compound & space group & system & method & volume per atom [Å³ per atom] & experiment \\
\hline
Ni2Ir2GeSi & P4mm, No. 99 & - & rev-vdW-DF2 & 12.9 & - \\
Hf4AlN4 & I4/m, No. 87 & - & HSE & 12.2 & - \\
VInCaF6 & P312, No. 149 & - & PET-OMat-S (machine-learned potential) & 18.6 & - \\
ZrTi2O6 & Cm & at 2.5 GPa & r²SCAN & 11.4 & - \\
Al4BAs5 & R3m, No. 160 & - & GGA-PBEsol & 21.0 & - \\
Al2Se2Te & I41md, No. 109 & P = 8 GPa & OFR2 & 23.0 & - \\
Si4C3Ge & Pmm2, No. 25 & under biaxial strain of +1% in the (001) plane & MS-B86bl & 12.5 & - \\
ScPt2In & Fm-3m & - & AM05+SOC & 17.1 & - \\
AlGa2NSb2 & P3m1, No. 156 & - & optB88-vdW & 23.8 & - \\
ZnMoNbTi & P4mm, No. 99 & - & GGA-PBEsol & 15.6 & - \\
HfSnPt3Se10 & P3m1 & at 1.5 GPa & HSE06+D3(BJ) & 20.6 & - \\
SnMgPb2Te4 & R3m, No. 160 & - & r²SCAN & 32.2 & - \\
Zr2WN3 & C2/m & - & SevenNet-0 (machine-learned potential) & 11.6 & - \\
tetragonal TiPbO3 & P4mm, No. 99 & - & LDA & 12.0 & volume 12.68 Å³/atom (298 K, diffraction) \\
Ga3InP2Sb2 & C2, No. 5 & - & GGA-PBEsol & 25.2 & - \\
GaLiSSe & I212121, No. 24 & under biaxial strain of -3% in the (010) plane & PBEsol+D3 & 20.2 & - \\